Calculated properties

Crystal; Space group; Case; Theory; Computed minimum direct band gap [eV]; experiment
ordered Mg0.5Cd0.5Te; R3m, no. 160; -; PBE+D3(BJ); 1.412; -
SiO2 (silicon(IV) oxide); Pna21, no. 33; uniaxial strain ∥ [010]: +1.2%; HSE06@PBE; 7.502; unstrained SiO2 (P42/mnm): optical gap = 8.75 eV (single crystal, 290 K, optical absorption threshold)
tetragonal PbTiO3; P4mm; -2.4% biaxial strain in the (110) plane; HSE06; 3.863; -
RbAu3Se2; P-3m1, no. 164; uniaxial strain ∥ [0001]: +1.5%, transverse dimensions constant; HSE06@PBE; 2.632; -
wurtzite magnesium telluride; -; -; r2SCAN0; 4.370; band gap = 3.49 eV (β, wurtzite, direct)
ordered In1.5Ga0.5O3; R3, no. 146; (0001) in-plane biaxial strain of -1.6%; HSE06; 3.215; -
ordered Mg0.5Zn0.5Te; P-4m2, no. 115; -; LDA; 1.544; -
Sr2HfSnO6; C2/m, no. 12; at 1.5 GPa; HSE06@PBE; 5.777; -
ordered InP0.25As0.75; Pc, no. 7; -; PBE0; 1.335; -
Zn2SeTe; R3m; -1% biaxial strain in the (0001) plane; HSE06@PBE; 1.256; unstrained ZnSe0.5Te0.5 (alloy, F-43m): band gap = 2.12 eV
Sr2CaTi3O9; P4/mmm; -; LAK; 2.958; -
ordered Si0.5Ge0.25Sn0.25; P-4m2, no. 115; (001) in-plane biaxial strain of +1.5%, no out-of-plane cell relaxation; HSE06; 0.666; -